First-principles data

compound  symmetry  case  experiment  functional  result
LuBa2Cu3O6  P4/mmm  +1% biaxial strain in the (110) plane  unstrained LuBa2Cu3O6 (P4/mmm): volume = 14.55 Å³/atom (diffraction)  PET-OMat-S (machine-learned potential)  mean atomic volume 15.3 Å^3/atom
ScAl3N4  Pm-3m  at 12 GPa  Sc0.25Al0.75N (alloy, wurtzite, P63mc): static permittivity = 22 (film, along c, 300 K, capacitance-voltage)  r2SCAN meta-GGA  total (electronic + ionic) dielectric constant 27.4
TiPtSiP  P4/nmm  -  -  DFT (PBEsol)  mean atomic volume 14.6 Å^3/atom
AuLiO2  C2/c  -  -  DFT (PBE)  calculated E_g 1.29 eV
L10 FeNi  -  -  Fe0.5Ni0.5 (alloy, Fm-3m): saturation moment per atom = 1.65 μB (magnetisation)  DFT-LDA  net magnetization 1.60 Bohr magnetons per atom
Zn2GeSiN4  Pc  -  -  PBE+D3(BJ)  m_e* 0.27 m_0
AsGa3P2  P3m1  -1.6% biaxial strain parallel to (0001)  -  LDA+SOC  calculated E_g 1.01 eV
Fe2MnNi3  Pmmm  -  -  DFT (PBEsol)  maximum first-shell bond length around manganese 2.479 Å